First-principles data

r2SCAN gives As substituting for Ge (AsGe) (site 1 of 2) in Si4CGe3 (P-4m2, no. 115) (1-in-12 replacement) a lattice constant a of 3.706 Å, a lattice constant c of 10.54 Å, a mean distance from the doped site to its 4 nearest neighbours of 2.380 Å and a change in volume per atom of -0.099 %. r2SCAN predicts that wurtzite ZnTe (P63mc, no. 186) has a lattice constant a of 4.312 Å and a lattice constant c of 7.100 Å. Experimentally, ZnTe (P63mc) has a = 4.31, c = 7.09 Å (wurtzite, 298 K). r2SCAN gives Pt substituting for Pd (PtPd) in ruthenium palladium phosphide (RuPdP) (F-43m, no. 216) (1-in-8 replacement) a lattice constant a of 5.564 Å, a mean distance from the doped site to its 4 nearest neighbours of 2.402 Å and a change in volume per atom of 0.097 %. r2SCAN predicts that Se substituting for P (SeP) in ordered InP0.4As0.2Sb0.4 (Cm, no. 8) (1-in-6 replacement) has a lattice constant a of 7.593 Å, a lattice constant b of 22.10 Å, a lattice constant c of 4.432 Å, a mean distance from the doped site to its 4 nearest neighbours of 2.772 Å and a change in volume per atom of 1.921 %. PBEsol gives iron antimonide (Fe2Sb3) (R-3c, no. 167) a lattice constant a of 6.365 Å, a lattice constant c of 16.03 Å, a density of 8.449 g/cm³, a mean distance to the nearest neighbour of 2.500 Å and a shortest distance between two atoms of 2.500 Å. r2SCAN gives dhcp FeH (P63/mmc) a lattice constant a of 2.631 Å and a lattice constant c of 9.106 Å. Experiment gives it a = 2.679, c = 8.77 Å (ε' (dhcp), 90 K, neutron diffraction Rietveld). r2SCAN predicts that the In-Bi compound InBi (P-6m2, no. 187) has a lattice constant a of 3.461 Å and a lattice constant c of 5.684 Å. r2SCAN gives C substituting for P (CP) in hafnium iron phosphide (HfFeP) (Pnma, no. 62) (1-in-8 replacement) a lattice constant a of 6.154 Å, a lattice constant b of 3.676 Å, a lattice constant c of 6.967 Å, a mean distance from the doped site to its 9 nearest neighbours of 2.398 Å and a change in volume per atom of -2.126 %. PBEsol predicts that zirconium manganese phosphide (ZrMnP) (Pnma, no. 62) has a lattice constant a of 6.368 Å, a lattice constant b of 3.601 Å and a lattice constant c of 7.398 Å. Measurements on it find a = 6.45, b = 3.64 Å (single crystal, single-crystal X-ray analysis, on the paper's own axes). r2SCAN predicts that Au substituting for Pt (AuPt) (site 1 of 2) in Pt-Al compound Pt3Al (I4/mcm, no. 140) (1-in-24 replacement) has a lattice constant a of 5.484 Å, a lattice constant c of 7.886 Å, a mean distance from the doped site to its 12 nearest neighbours of 2.794 Å and a change in volume per atom of 0.497 %. r2SCAN predicts that F substituting for O (FO) (4-fold site) in KCrS2O8 (P-3, no. 147) (1-in-24 replacement) has a lattice constant a of 4.858 Å, a lattice constant c of 7.870 Å, a mean distance from the doped site to its nearest neighbour of 1.608 Å and a change in volume per atom of 1.800 %. r2SCAN predicts that ordered Hf0.5Ti0.5Zn (P4/mmm, no. 123) has a lattice constant a of 3.207 Å and a lattice constant c of 6.381 Å. HSE06 predicts that N substituting for O (NO) (site 7 of 7) in CsHS2O7 (P-1, no. 2) (1-in-28 replacement) has a lattice constant a of 5.465 Å, a lattice constant b of 8.111 Å, a lattice constant c of 9.233 Å, a mean distance from the doped site to its 2 nearest neighbours of 1.664 Å and a change in volume per atom of 0.998 %. r2SCAN predicts that Hf substituting for Nb (HfNb) (4-fold site) in barium niobium oxide (Ba2Nb5O9) (P4/mmm, no. 123) (doped with 20% hafnium) has a lattice constant a of 4.202 Å, a lattice constant c of 12.28 Å, a mean distance from the doped site to its 4 nearest neighbours of 2.128 Å and a change in volume per atom of 1.373 %. HSE06 gives potassium phosphide (K2P3) (Fmmm, no. 69) a lattice constant a of 8.665 Å, a lattice constant b of 9.394 Å and a lattice constant c of 14.38 Å. Experimentally, K2P3 (Fmmm) has a = 8.551, b = 9.29, c = 14.148 Å (single crystal, 100 K, single-crystal X-ray diffraction, on the paper's own axes). r2SCAN predicts that the Nb-V-Mo compound Nb2V3Mo2 (R-3m, no. 166) has a lattice constant a of 4.439 Å, a lattice constant c of 18.83 Å, a density of 8.225 g/cm³, a mean distance to the nearest neighbour of 2.636 Å and a shortest distance between two atoms of 2.586 Å. r2SCAN gives Al substituting for Ge (AlGe) (site 1 of 3) in SrGe2O5 (P-1, no. 2) (1-in-8 replacement) a lattice constant a of 5.575 Å, a lattice constant b of 5.621 Å, a lattice constant c of 6.997 Å, a mean distance from the doped site to its 6 nearest neighbours of 1.922 Å and a change in volume per atom of 0.712 %. r2SCAN gives the Mg-Y-Cu compound MgYCu (P-62m, no. 189) a lattice constant a of 7.469 Å, a lattice constant c of 3.968 Å, a density of 4.593 g/cm³, a mean distance to the nearest neighbour of 2.834 Å and a mean distance from Mg to its 12 nearest neighbours of 3.106 Å. Measurements on it find a = 7.445, c = 3.995 Å. r2SCAN gives S substituting for Te (STe) (3-fold site) in iron telluride (Fe3Te4) (R-3, no. 148) (1-in-16 replacement) a lattice constant a of 9.972 Å, a lattice constant c of 11.34 Å, a mean distance from the doped site to its 3 nearest neighbours of 2.245 Å and a change in volume per atom of -0.485 %. r2SCAN gives Bi substituting for Te (next to 1 Cd and 3 Hg) in Cd3HgS2Te2 (R3m) (1 in 8) a lattice constant a of 4.376 Å, a lattice constant c of 43.73 Å, a mean distance from the doped site to its 4 nearest neighbours of 2.813 Å and a change in volume per atom of 0.114 %. r2SCAN gives lanthanum iridium zinc germanide (La2Ir3ZnGe4) (C222, no. 21) a lattice constant a of 6.124 Å, a lattice constant b of 6.125 Å and a lattice constant c of 10.14 Å. r2SCAN gives Bi substituting for Ge (BiGe) in willemite-type Zn2GeO4 (1-in-6 replacement) a lattice constant a of 14.24 Å, a lattice constant c of 9.619 Å, a mean distance from the doped site to its 4 nearest neighbours of 2.092 Å and a change in volume per atom of 1.854 %. r2SCAN predicts that Sb substituting for Hg (SbHg) in Cu2HgSiSe2Te2 (Fmm2, no. 42) (1-in-4 replacement) has a lattice constant a of 8.687 Å, a lattice constant b of 8.480 Å, a lattice constant c of 11.07 Å, a mean distance from the doped site to its 4 nearest neighbours of 2.890 Å and a change in volume per atom of 0.835 %. r2SCAN predicts that lanthanum platinum copper germanide (La2PtCuGe4) (Amm2, no. 38) has a lattice constant a of 4.346 Å, a lattice constant b of 4.415 Å, a lattice constant c of 17.25 Å, a density of 8.299 g/cm³, a mean distance to the nearest neighbour of 2.654 Å and a shortest distance between two atoms of 2.385 Å. r2SCAN gives S substituting for O (SO) (next to 2 Al and 2 Ga) in copper gallium aluminum oxide (CuGa3Al2O8) (Imm2, no. 44) (1-in-16 replacement) a lattice constant a of 5.898 Å, a lattice constant b of 5.877 Å, a lattice constant c of 8.319 Å, a mean distance from the doped site to its 4 nearest neighbours of 2.294 Å and a change in volume per atom of 4.845 %. r2SCAN predicts that yttrium copper sulfide (YCuS2) (P212121, no. 19) has a lattice constant a of 4.210 Å, a lattice constant b of 6.059 Å and a lattice constant c of 12.56 Å. r2SCAN predicts that Zr substituting for Nb (ZrNb) in niobium sulfide (Nb3S4) (P63/m, no. 176) (1-in-12 replacement) has a lattice constant a of 9.749 Å, a lattice constant c of 3.393 Å, a mean distance from the doped site to its 8 nearest neighbours of 2.733 Å and a change in volume per atom of 2.040 %. HSE06 predicts that bismuth gallium oxide (BiGaO3) (Cm, no. 8) has a lattice constant a of 5.263 Å, a lattice constant b of 5.231 Å, a lattice constant c of 4.794 Å, a density of 8.234 g/cm³, a mean distance to the nearest neighbour of 1.948 Å and a mean distance from Bi to its 5 nearest neighbours of 2.333 Å. HSE06 gives clinopyroxene CaZnGe2O6 a lattice constant a of 10.19 Å, a lattice constant b of 9.034 Å, a lattice constant c of 5.448 Å, a density of 4.764 g/cm³, a mean distance to the nearest neighbour of 1.830 Å and a β of the conventional cell of 105.5 °. Experiment gives it a = 10.166, b = 9.01, c = 5.437 Å (published diffraction cell, on the paper's own axes). r2SCAN+D3(BJ) predicts that AgNCO (P21/m, no. 11) has a lattice constant a of 3.295 Å, a lattice constant b of 6.150 Å, a lattice constant c of 5.610 Å and a β of the conventional cell of 93.09 °. In experiments on AgNCO (P21/m), a = 5.474, b = 6.378, c = 3.417 Å (neutron powder diffraction, on the paper's own axes). r2SCAN gives Y substituting for Ca (YCa) in calcium copper oxide (Ca2CuO3) (Immm, no. 71) (doped with 10% yttrium) a lattice constant a of 3.235 Å, a lattice constant b of 3.788 Å, a lattice constant c of 12.18 Å, a mean distance from the doped site to its 7 nearest neighbours of 2.372 Å and a change in volume per atom of 0.386 %. HSE06 predicts that CsK2Br3 (Immm) has a lattice constant a of 4.849 Å, a lattice constant b of 6.989 Å and a lattice constant c of 14.68 Å.